Calculated properties

With PBEsol+D3(BJ), we obtain for Sr2Mg4BiSb3 (space group Amm2) a V/N of 27.3 Å^3/atom.
With PET-MAD-S 1.6 (machine-learned potential), we obtain for CdTl4Sb4Se (space group R3m) a V/N of 35.8 Å^3/atom.
With mBEEF, we obtain for BaSr4Mg (space group P4/mmm) a V/N of 52.4 Å^3/atom.
Calculations on Al1 Mn3 (space group Fm3̄m) with PBEsol (remark: not the ground state) yield a V/N of 11.1 Å^3/atom.
Calculations on Ge1 Li2 Pb1 S2 Se2 (space group Fmm2) with r2SCAN yield a V/N of 22.4 Å^3/atom.
With HSE06+D3, we obtain for ordered In₀.₅Ga₀.₅Se (space group P3m1) (pressure: 2 GPa) a V/N of 25.5 Å^3/atom.
Calculations on Al1 In1 P1 Sb1 (space group Pmm2) (biaxial ε∥ = -2%, (001) plane) with PBEsol+D3(BJ) yield a V/N of 25.7 Å^3/atom.
With PBEsol, we obtain for C4 Hf3 V1 (space group Pm3̄m) a V/N of 11.4 Å^3/atom.
With PBEsol, we obtain for Al3 Ru4 W1 (space group I4/mmm) (uniaxial [100] strain of -2.25%) a V/N of 13.4 Å^3/atom.
Calculations on Mg2 Mo1 O8 Sc2 W1 (space group C2/m) with r2SCAN (remark: not the ground state; doubtful: the cells may be in different spin or electronic states, so their differences needn't come from the stated change) yield a V/N of 11.6 Å^3/atom.
With PBEsol, we obtain for Al1 B4 N3 P2 (space group Imm2) a V/N of 9.2 Å^3/atom.
In experiments on Ba1 O3 Zr1 (Pm-3m), the volume is 14.73 Å³/atom (diffraction). Calculations on Ba1 O3 Zr1 (space group I4/mcm) with r2SCAN+D3(BJ)-ATM yield a V/N of 14.8 Å^3/atom.
With BEEF-vdW, we obtain for Ru3 V2 Zn1 (space group P4/mmm) (uniaxial [001] strain of -0.8%) a V/N of 13.7 Å^3/atom.
With PBEsol, we obtain for Cd1 Pb2 S3 (space group Immm) (biaxial ε∥ = +3%, (001) plane) a V/N of 24.6 Å^3/atom.
Calculations on Au1 Hf2 Rh1 (space group P4/mmm) with r2SCAN+SOC yield a V/N of 18.2 Å^3/atom.
With r2SCAN+SOC, we obtain for Hg1 W8 (space group I4/mmm) (uniaxial [001] strain of +3.6%) a V/N of 16.6 Å^3/atom.
Calculations on ScTiIrGa (space group P4mm) with OFR2 yield a V/N of 16.3 Å^3/atom.
Calculations on Sr2ScSbO6 (space group I4/m) (-0.8% biaxial strain in the (110) plane) with PBEsol yield a V/N of 12.8 Å^3/atom.
Calculations on Al4 Ba1 Ga3 (space group P4/mmm) with HSE12 yield a V/N of 21.1 Å^3/atom.
Calculations on La2 Mg1 O6 Sn1 (space group R3̄) (uniaxial [0001] strain of +1.6%) with PET-OMAD-S+D3(BJ) (machine-learned potential) yield a V/N of 12.9 Å^3/atom.
Calculations on Ir2 V1 W1 (space group Cmmm) with SevenNet-0 (machine-learned potential) yield a V/N of 14.7 Å^3/atom.
Calculations on Al4 Pd2 Zn1 (space group Cmmm) with rev-vdW-DF2 yield a V/N of 15.7 Å^3/atom.
Calculations on Mg2CdZnSe4 (space group Amm2) with LDA yield a V/N of 24.9 Å^3/atom.
Calculations on C1 Ge2 Si1 (space group P4̄m2) (pressure: 6 GPa) with MACE-MPA-0 (machine-learned potential) (remark: doubtful: it relaxed to a cell whose proportions differ from the given one's by over 8%) yield a V/N of 15.4 Å^3/atom.
In the lab, HO (P41212) at ambient pressure shows a volume of 8.24 Å³/atom (diffraction). With r2SCAN+D3(BJ), we obtain for solid hydrogen peroxide (HO) (space group P41212) (at 2 GPa) a V/N of 6.9 Å^3/atom.
Experimentally, unstrained SiC (51-layer polytype, R3m) has a volume of 10.34 Å³/atom (diffraction). Calculations on 4H-SiC (biaxial ε∥ = -0.5%, (112̄0) plane) with r2SCAN yield a V/N of 10.2 Å^3/atom.
With HSE06, we obtain for Al1 Ga1 N5 Sc3 (space group P1) a V/N of 12.9 Å^3/atom.
Calculations on Cd1 Ga4 P4 Te1 (space group R3m) with optB88-vdW yield a V/N of 23.6 Å^3/atom.
When Hf1 Pt1 Si1 (Pnma) is measured, the volume is 15.91 Å³/atom (diffraction). Calculations on Hf1 Pt1 Si1 (space group P6₃mc) with PET-OMat-S (machine-learned potential) yield a V/N of 17.0 Å^3/atom.
In the lab, CuInO2 (R-3m) shows a volume of 13.60 Å³/atom (diffraction). With PBEsol, we obtain for 3R-CuInO₂ a V/N of 13.6 Å^3/atom.
With PET-MAD-S 1.6+D3(BJ) (machine-learned potential), we obtain for SrGa2H6 (space group R3m) a V/N of 14.5 Å^3/atom.
Calculations on In5NP3As (space group Imm2) (-3% uniaxial strain along [100]) with SevenNet-l3i5 (machine-learned potential) yield a V/N of 24.1 Å^3/atom.